Calculated properties

formula & space group & system & functional & remark & result & lab value \\
\hline
(110) orthorhombic TiMnZnPb surface & Pmm2 & 7.1 Å film & DFT-PBEsol & doubtful & E$_{surf}$ 0.8 J m⁻² & - \\
(100) tetragonal Al$_3$P$_2$As surface & I-4m2 & 5.9 Å film & r2SCAN+D3(BJ) & doubtful: it includes the strain energy of another functional's geometry & E$_{surf}$ 1.2 J m⁻² & - \\
(001) orthorhombic ZrPt surface & Cmcm & 10.7 Å film & CHGNet 0.3.0 (machine-learned potential) & - & E$_{surf}$ 1.1 J m⁻² & - \\
rock-salt sodium fluoride & Fm-3m & neutral $\mathrm{V_{Na}}$, 32-atom cell & DFT-PBEsol & - & maximum local spin moment 0.092 μ_B & - \\
L10 CoPt & P4/mmm & (101) surface, 13.1 Å film & DFT-PBEsol & - & magnetic moment per atom 1.2 μ_B/atom & - \\
monoclinic LaMn$_2$Ir$_2$As$_{12}$ & C2/m & - & DFT-PBE & - & E$_f$ -0.5 eV per atom & - \\
orthorhombic dicalcium stannate & Pbam & - & DFT-PBEsol & doubtful: it includes the strain energy of another functional's geometry & E$_f$ -2.6 eV per atom & - \\
cubic In$_3$GaSb$_4$ & P-43m & - & DFT-r2SCAN & - & calculated density 5.569 g cm⁻³; mean nearest-neighbour distance 2.745 angstrom; lattice parameter along the a axis 6.453 angstrom; mean nearest-neighbour (NN) distance of indium for a coordination number of 4 2.829 angstrom; mean nearest-neighbour (NN) distance of gallium for a coordination number of 4 2.694 angstrom & - \\
triclinic MgCdHg$_3$ZnTe$_6$ & P1 & - & DFT (LDA) & - & calculated density 6.761 g cm⁻³; mean nearest-neighbour distance 2.702 angstrom; lattice parameter along the a axis 7.385 angstrom; b-axis lattice constant 7.761 angstrom; c-axis length 7.764 angstrom; mean nearest-neighbour (NN) distance of cadmium for a coordination number of 4 2.773 angstrom & - \\
HfTi2N3 & I4/mmm & - & PET-OMAD-S (machine-learned potential) & - & single-crystal elastic constant C44 113.4 GPa & - \\
tetragonal SnSi$_2$ & I-4m2 & $\mathrm{In_{Sn}}$, 1 in 10 & DFT-PBEsol & - & ΔE$_{sub}$ 0.6 eV & - \\
monoclinic SnGe$_2$N$_4$ & P2$_1$/m & - & DFT-r2SCAN & - & m$_e$* 0.20 mₑ & - \\
(11-20) trigonal GeSiC surface & P3m1 & 6.7 Å film & DFT-PBEsol & - & work function 4.6 eV & - \\
tetragonal BaIn$_4$Si$_3$ & P4/mmm & $\mathrm{As_{Si}}$ (8-fold site), 16.7% As & DFT-PBE & - & lattice parameter along the a axis 4.743 angstrom; c-axis length 9.521 angstrom; average nearest-neighbor distance at the 8-coordinate dopant site 3.025 angstrom; change in cell volume per atom 1.665 % & - \\
wurtzite lithium iodide & - & $\mathrm{S_{I}}$, 1 in 18 & DFT-PBE & - & net magnetic moment of the simulation cell (spin only) 0.999 μ_B; maximum local spin moment 0.408 μ_B & - \\
(010) orthorhombic CaSn surface & Cmcm & 5.7 Å film & MACE-MPA-0 (machine-learned potential) & - & E$_{surf}$ 0.4 J m⁻² & - \\
tetragonal strontium disilicide & I4$_1$/amd & - & DFT (LDA) & - & average volume per atom 22 A^3/atom & volume = 22.63 Å³/atom (diffraction) \\
rhombohedral Al$_2$CS & R3m & $\mathrm{As_{C}}$, under -2% of biaxial strain in the (0001) plane (on the ordered crystal's own axes), 1 in 7 & DFT-PBE & - & ΔE$_{sub}$ 0.5 eV & - \\
monoclinic Ta$_3$GeSi$_5$ & C2 & - & PET-MAD-S 1.6 (machine-learned potential) & - & E$_f$ -0.4 eV per atom & - \\
MnP-type WP & Pnma & (100) surface, 5.8 Å film & DFT-PBEsol & - & work function 5.1 eV & - \\
rhombohedral PbBi$_2$Se$_4$ & R-3m & - & DFT-HSE06 & - & calculated E$_g$ 0.8 eV & band gap = 0.32 eV \\
orthorhombic WMoO$_6$ & Amm2 & $\mathrm{Ta_{Mo}}$, 1 in 4 & WC & doubtful & net magnetic moment of the simulation cell (spin only) 0.414 μ_B; maximum local spin moment 0.045 μ_B & - \\
TlInS2 & I222 & - & DFT (LDA) & doubtful & m$_e$* 0.49 mₑ & - \\
(001) scandium orthoaluminate perovskite surface & - & 5.0 Å film & DFT-PBE & - & ionisation energy 6.0 eV & - \\